{"formula": "ZrGe₃", "case": "(001) film, thickness ~10 Å, Hf replacing the outermost Zr atoms", "xc": "r²SCAN", "WF [eV]": 4.41}
{"formula": "SrMgAgSn₂", "sg": "I4̄m2", "case": "(100) surface, 6.9 Å slab", "xc": "r²SCAN+D3(BJ)", "calculated VBM–CBM gap [eV]": 0.00}
{"formula": "Sr4Zn3Ge", "sg": "Pmm2", "case": "neutral Ge vacancy, 32-atom cell, from the pure elements", "xc": "PET-OMAD-S (machine-learned potential)", "E_f [eV]": 1.58}
{"formula": "ScFe₆Ge₆", "sg": "P6/mmm", "case": "(101̄1) surface, 11.3 Å slab", "xc": "r²SCAN", "remark": "not the ground state", "WF [eV]": 4.55}
{"formula": "Ir₂Rh₇", "sg": "P3̄1m", "xc": "PET-OMat-S (machine-learned potential)", "lowest zone-center optical phonon frequency (negative if imaginary) [cm^-1]": 101.0}
{"formula": "ZnAl₂Se₃Te", "sg": "P1", "case": "neutral vacancy on the Al sublattice (site 2 of 2), 35 atoms per supercell", "xc": "HSE", "average outward breathing displacement of the defect's nearest neighbours [angstrom]": -0.154, "maximum change in position of a host atom [angstrom]": 1.023}
{"formula": "SrCaZn2Si2", "sg": "P-3m1", "case": "(11-20) surface, 8.4 Å film", "xc": "HISS", "calculated VBM–CBM gap [eV]": 0.90}
{"formula": "K₂MnHgCl₆", "sg": "P1̄", "xc": "r²SCAN", "remark": "not the ground state", "enthalpy of formation [eV atom⁻¹]": -1.63}
{"formula": "Hf9Se2S16", "sg": "R3m", "case": "far pair", "xc": "rVV10", "pair association energy (negative favors association) [eV]": -0.006}
{"formula": "Mn₆BSi₂", "sg": "P6̄2m", "xc": "MACE-MPA-0 (machine-learned potential)", "bulk modulus B [GPa]": 141}
{"formula": "ScSbTe₃", "sg": "Pnma", "xc": "DFT-LDA", "calculated widest band gap in the vicinity of the Fermi level [eV]": 0.659, "calculated energy separation between the highest filled and lowest empty states [eV]": 0.659}
{"formula": "thortveitite-type Co₂P₂O₇", "case": "(110) surface, 5.0 Å slab", "xc": "r²SCAN", "largest on-site spin moment [μB]": 2.611}
{"formula": "eta-TiNi₃", "xc": "SevenNet-l3i5 (machine-learned potential)", "mean atomic volume [Å³/atom]": 11.7, "measured": "volume = 11.67 Å³/atom (diffraction)"}
{"formula": "Co4GaSe8", "sg": "F-43m", "case": "(001) surface, 10.0 Å film", "xc": "HSE", "WF [eV]": 5.79}
{"formula": "CsYIn₂Br₆", "sg": "R3", "case": "I incorporated on the Br sublattice (site 1 of 2), site fraction 1/18", "xc": "GGA-PBEsol", "lattice parameter a [angstrom]": 8.140, "c [angstrom]": 21.15, "mean dopant–nearest-neighbour distance [angstrom]": 3.022, "atomic volume change ΔΩ/Ω_0 [%]": 1.134}
{"formula": "KPdH", "sg": "Cmcm", "case": "neutral vacancy on the Pd sublattice, pure-element reservoirs, 36-atom supercell", "xc": "HSE", "remark": "doubtful: it includes the strain energy of another functional's geometry", "E_f [eV]": 0.77}